{"compound": "InGaSSe", "space_group": "R3m", "method": "PBE+D3(BJ)", "electron effective mass m* [m₀]": 0.12}
{"compound": "CaTiB4C4", "space_group": "P4/m", "method": "PBEsol", "atomic volume [Å³/atom]": 9.1}
{"compound": "h-BN", "space_group": "P63/mmc", "system": "-2% biaxial strain in the (0001) plane", "method": "LDA", "strain-induced change in total energy [meV atom⁻¹]": 27.77, "average in-plane normal stress (+ tensile, − compressive) [GPa]": -25.73}
{"compound": "Ni3Si", "space_group": "Pm-3m, no. 221", "system": "+1% biaxial strain in the (001) plane", "method": "GFN1-xTB (tight binding)", "lowest zone-center optical phonon frequency (negative if imaginary) [cm^-1]": -61.95}
{"compound": "In2Ga2NAs3", "space_group": "R3m, no. 160", "method": "r2SCAN", "E_form [eV atom⁻¹]": -0.22}
{"compound": "InGa4P3As2", "space_group": "R3m, no. 160", "system": "+3% uniaxial strain along [0001]", "method": "PBE", "lattice constant a [angstrom]": 3.997, "lattice parameter c [angstrom]": 51.00, "mass density [g/cc]": 4.493, "average distance from each atom to its closest neighbor [angstrom]": 2.464, "minimum first-shell distance around P [angstrom]": 2.431, "distance from P to its farthest first-shell neighbor [angstrom]": 2.618}
{"compound": "Bi2Te3", "system": "sheet", "method": "HSE06@PBE", "ionization potential [eV]": 5.69}
{"compound": "YAlSi2O7", "space_group": "C2", "method": "HSE06", "calculated minimum vertical band gap [eV]": 6.600}
{"compound": "MnB2", "space_group": "P6/mmm, no. 191", "method": "SevenNet-l3i5 (machine-learned potential)", "remark": "not the ground state", "VRH shear modulus G [GPa]": 60.48, "Young's modulus E in the Hill approximation [GPa]": 165.9, "stiffness matrix element C11 [GPa]": 461.9, "stiffness matrix element C12 [GPa]": 299.4, "stiffness matrix element C13 [GPa]": 166.8, "stiffness matrix element C33 [GPa]": 169.7}
{"compound": "MnMoGa2", "space_group": "P21/m, no. 11", "method": "revPBE", "density of states within about 0.2 eV of the Fermi energy [states/eV per atom]": 0.594, "electron spin polarization in an energy window around EF [%]": -9.78, "largest local spin magnetic moment μ_spin [μ_B]": 2.666}
{"compound": "In2AgSn", "space_group": "P-3m1, no. 164", "method": "SevenNet-0 (machine-learned potential)", "remark": "doubtful: it relaxed to a cell whose proportions differ from the given one's by over 8%", "E_form [eV atom⁻¹]": 0.02}
{"compound": "anti-La2O3-type Mg3Sb2", "method": "r²SCAN+D3(BJ)", "incompressibility [GPa]": 49, "lab value": "bulk modulus = 38 GPa (trigonal CaAl2Si2-type, 300 K, equation of state fit to powder XRD)"}
{"compound": "ordered SnS1.5Te0.5", "space_group": "P3m1, no. 156", "system": "-1.2% biaxial strain in the (0001) plane", "method": "rev-vdW-DF2", "calculated bandgap energy [eV]": 0.00}
{"compound": "Cd3MnTe4", "space_group": "Pmm2, no. 25", "system": "+4.5% biaxial strain in the (001) plane, other dimensions held", "method": "r2SCAN", "magnetization M [μ_B/atom]": 0.00}
{"compound": "AlB2P2Sb", "space_group": "P3m1, no. 156", "method": "HSE06@PBE", "calculated bandgap energy [eV]": 1.10}
{"compound": "ordered Sn0.5Ge0.5", "space_group": "P63mc, no. 186", "method": "PBE", "VRH shear modulus G [GPa]": 29.10, "Young's modulus E in the Hill approximation [GPa]": 71.83, "stiffness matrix element C11 [GPa]": 87.71, "stiffness matrix element C12 [GPa]": 27.86, "stiffness matrix element C13 [GPa]": 18.06, "stiffness matrix element C33 [GPa]": 101.7}